Calculated properties

We ran EAM (force field) on W4Ag (I4/m) and found that its bulk modulus K is 254 GPa.

When Ag2CuBiO4 (P1) is calculated with DFT-PBEsol, the density of states N(E) averaged over approximately EF ± 0.2 eV is 0.662 states/eV per atom.

When GaAl3PAs3 (Cm) is calculated with DFT-PBEsol (remark: without LO-TO splitting), the top zone-centre optical mode is 413 cm-1.

When Ga₃B₄P₇ (I4̄m2) is calculated with hybrid DFT (HSE06), the mean atomic volume is 15.0 Å³ per atom.

When RuSi (R-3m) is calculated with hybrid DFT (HSE06), the density of states N(E) averaged over approximately EF ± 0.4 eV is 0.109 states/eV per atom.

We ran DFT-PBEsol on SrNa₆F₈ (R3̄) (at the lattice parameters of SrAg₆F₈) (remark: doubtful: it relaxed to a cell whose proportions differ from the given one's by over 8%) and found that its lowest optical phonon frequency at Γ (imaginary shown as negative) is -82.31 cm-1, its ⟨ε∞⟩ is 1.917, its directionally averaged long-wavelength refractive index is 1.384 and its birefringence (ne − no) is 0.008.

When RbCu₂VS₄ (Ama2) (sheared by +4.5% between the [100] and [010] axes) is calculated with r2SCAN-L, the calculated minimum direct band gap is 1.318 eV. In experiments on unstrained RbCu2VS4 (Ama2), the band gap is 1.45 eV (optical measurement).

We ran HSE06+D3(BJ) on CdFCl (R3̄m) and found that its mean atomic volume is 18.6 Å³ per atom.